Simulation summary

SCAN run on In3PAsSb, slab model of the (100) surface, t_film ≈ 9 Å, surface ∥ parent {100}_tet finished: conduction band minimum below the vacuum level = 4.15 eV
r2SCAN run on orthorhombic InAgS2, (010) face, t_film = 4.1 Å finished: conduction band minimum below the vacuum level = 3.84 eV
PBE+D4 run on GaP, (110) face, t_film = 7.7 Å finished: conduction band minimum below the vacuum level = 4.12 eV; vs lab value: electron affinity 3.74 eV ((110) face, photoemission ionisation energy less the band gap)
PBE+D3(BJ) run on Bi2BrI2Cl3, sheet (remark: doubtful) finished: conduction band minimum below the vacuum level = 4.24 eV
RPBE+D3+SOC run on AlGa4P5, slab model of the (100) surface, ~9 Å slab cut parallel to the {310} planes of the cubic parent structure finished: conduction band minimum below the vacuum level = 3.32 eV
HSE06@PBE run on SnGeSeTe (space group R3m), (11-20) face, t_film = 6.3 Å finished: conduction band minimum below the vacuum level = 4.05 eV
PBE run on ZrTe5, two-dimensional structure (remark: doubtful: the k-points may have missed a band edge, or a crossing of bands) finished: conduction band minimum below the vacuum level = 4.32 eV
PBEsol run on Zn3MgO4 (space group Cm), (010) face, t_film = 4.9 Å finished: conduction band minimum below the vacuum level = 3.92 eV